When cubic SrTiO3 [Pm-3m] is calculated with PBEsol, the cell volume per atom is 11.8 Å3/atom. Experimentally, it has a volume of 11.91 Å³/atom (diffraction). When MoZrCSi [R3m, rhombohedral] is calculated with SevenNet-l3i5 (machine-learned potential), the cell volume per atom is 14.5 Å3/atom.